[LC-ωPBE] Ba2CaZn3O3S3 (R3): cell volume per atom = 19.6 A^3/atom
[HSE06+D3] ZrSe2Cl2 (P-1, #2): cell volume per atom = 26.1 A^3/atom
[rMS-RPBEl] t-ZrO2: cell volume per atom = 11.6 A^3/atom [expt.: volume = 11.16 Å³/atom (diffraction)]
[DFT-r2SCAN] chalcostibite CuSbS2, biaxially strained by -0.5% in the (001) plane: cell volume per atom = 20.9 A^3/atom [expt.: unstrained CuSbS2 (Pnma): volume = 20.69 Å³/atom (diffraction)]